Calculations on a sheet of MoSe2 with PET-OMat-S (machine-learned potential) (remark: without LO-TO splitting) yield a maximum zone-center phonon frequency (no LO-TO splitting) of 346 cm^-1.
With GGA-PBE, we obtain for CuPt-ordered GaAs₀.₅Sb₀.₅ [R3m, #160] (uniaxially strained by -1% along [11̄00]) an atomic volume of 26.7 A^3/atom.
Calculations on Zr₂CN [C2/m, #12] ((001) in-plane biaxial strain of +1.2%) with PET-MAD-S 1.6 (machine-learned potential) yield an energy difference ΔE with respect to the unstrained lattice of 5.546 meV atom⁻¹ and a mean in-plane stress (negative in compression) of 5.714 GPa.
Calculations on nickel palladium silicide (NiPdSi) [F4̄3m, #216] with PW91 yield an atomic volume of 14.2 A^3/atom.
With GGA-PBEsol, we obtain for ordered GaP₀.₅As₀.₅ [P4̄m2, #115] ((100) in-plane biaxial strain of +0.5%) a lowest optical phonon frequency at Γ (imaginary shown as negative) of 68.65 cm^-1.
With GGA-PBEsol, we obtain for ordered Sn₀.₁₂₅Ge₀.₈₇₅ [Cm, #8] ((001) in-plane biaxial strain of -1%) an a-axis lattice constant of 13.42 angstrom, a unit-cell edge length b of 4.046 angstrom, a lattice constant c of 7.136 angstrom, a volumetric mass density of 5.450 g cm⁻³, an average nearest-neighbour interatomic distance of 2.461 angstrom and a smallest first-neighbour distance of tin of 2.578 angstrom.
With mBJ, we obtain for ordered Sn₀.₅Ge₁.₅SiN₄ [Pm, #6] ((001) in-plane biaxial strain of +3.6%) a calculated bandgap energy of 3.11 eV.
Calculations on ordered YTa₀.₅Nb₀.₅O₄ [C2, #5] with MACE-MPA-0 (machine-learned potential) yield a lowest optical phonon frequency at Γ (imaginary shown as negative) of 110.8 cm^-1.
Calculations on layered hexagonal AlN with DFT-LDA yield an atomic volume of 9.5 A^3/atom. Measurements on AlN (P63mc) find a volume of 10.43 Å³/atom (diffraction).
With GGA-PBEsol, we obtain for manganese indium carbide (Mn₃InC) [Pm3̄m, #221] (AFM stacking of FM (111) layers) a net magnetization of 0.00 μB per atom.
Calculations on Y₂SmO₄Cl [P4/mmm, #123] with SevenNet-0 (machine-learned potential) yield a formation energy of -3.25 eV per atom.
Calculations on lonsdaleite (C) with HSE06@PBE yield a calculated bandgap energy of 4.41 eV. Measurements on C (diamond, Fd-3m) find a band gap of 5.5 eV (bulk).
With r²SCAN, we obtain for a sheet of BiSbI6 (-2% uniaxial strain along a shortest lattice vector) an electron affinity (EA) of 3.96 eV.
Calculations on ordered Ga₀.₂₅Al₀.₇₅As [Amm2, #38] (uniaxially strained by -3% along [100]) with GGA-PBEsol (remark: doubtful: the k-mesh, or the interpolation on it, may be too coarse) yield an orientationally averaged electronic relative permittivity εr,∞ of 10.41.
Calculations on intermetallic FeCoNi₂ [Cm, #8] ((001) in-plane biaxial strain of +2%) with MACE-MPA-0 (machine-learned potential) yield an atomic volume of 11.4 A^3/atom.
With GGA-PBE, we obtain for calcium fluoride (CaF₂) [Fm3̄m, #225] (uniaxially strained by +1% along [001]) a volumetric mass density of 3.072 g cm⁻³, an average nearest-neighbour interatomic distance of 2.393 angstrom, a smallest first-neighbour distance of calcium of 2.393 angstrom, a maximum first-shell Ca–neighbour separation r_max of 2.393 angstrom and a mean lateral strain ε_lat of -0.206 %. In the lab, unstrained CaF2 (cubic, Fm-3m) shows a density of 3.18 g/cm³ (293 K).
With GGA-PBE, we obtain for MoN [P63/mmc] an a-axis lattice constant of 2.859 angstrom, a lattice constant c of 11.40 angstrom, a volumetric mass density of 9.049 g cm⁻³, an average nearest-neighbour interatomic distance of 2.165 angstrom, a smallest first-neighbour distance of molybdenum of 2.149 angstrom and a maximum first-shell Mo–neighbour separation r_max of 2.213 angstrom. Experimentally, MoN (hexagonal) has a density of 9.2 g/cm³ (298 K).
With GGA-PBEsol, we obtain for zinc-blende GaSb [F-43m] a GH of 30.50 GPa, an E_VRH of 76.20 GPa, an elastic stiffness c11 of 79.64 GPa, an elastic stiffness c12 of 36.14 GPa, an elastic stiffness c44 of 38.25 GPa and a Voigt-Reuss-Hill Poisson ratio ν_VRH of 0.249. Experimentally, it has a shear modulus of 34 GPa (polycrystal, 298 K), a Young's modulus of 76 GPa (cubic, 298 K), a C11 of 88.39 GPa (298 K, ultrasonic wave velocities), a C12 of 40.27 GPa (zinc blende, 300 K), a C44 of 43.16 GPa (298 K, ultrasonic wave velocities) and a Poisson's ratio of 0.3 (sphalerite).
Calculations on ordered Nb₀.₅Ta₀.₅ [P4/mmm, #123] with GGA-PBE yield a volumetric mass density of 12.25 g cm⁻³, an average nearest-neighbour interatomic distance of 2.765 angstrom, an a-axis lattice constant of 2.765 angstrom, a lattice constant c of 4.855 angstrom and an average Nb-site bond length (12 nearest neighbors) of 3.000 angstrom.
Calculations on HfCl3 [R-3] with rSCAN (remark: doubtful: it includes the strain energy of another functional's geometry) yield a structural energy difference relative to the P3̄1m form of -0.06 meV atom⁻¹.
With mBJ, we obtain for Pb2AlNbO6 [P4/mmm] a calculated bandgap energy of 1.38 eV.
With GGA-PBE, we obtain for palladium niobium selenide (Pd₃Nb₂Se₈) [Pbam, #55] ((010) in-plane biaxial strain of -3.6%) an a-axis lattice constant of 10.83 angstrom, a unit-cell edge length b of 15.91 angstrom, a lattice constant c of 3.482 angstrom, a volumetric mass density of 6.294 g cm⁻³, an average nearest-neighbour interatomic distance of 2.491 angstrom and a smallest first-neighbour distance of selenium of 2.464 angstrom.
Calculations on lanthanum bismuth oxide (LaBi₃O₈) [Cm, #8] ((100) in-plane biaxial strain of +4.5%, no out-of-plane cell relaxation) with r²SCAN yield a calculated minimum vertical band gap of 1.282 eV.
With rSCAN, we obtain for pyrochlore-type Zr₂La₂O₇ (uniaxially strained by -3% along [110]) a calculated minimum vertical band gap of 4.285 eV.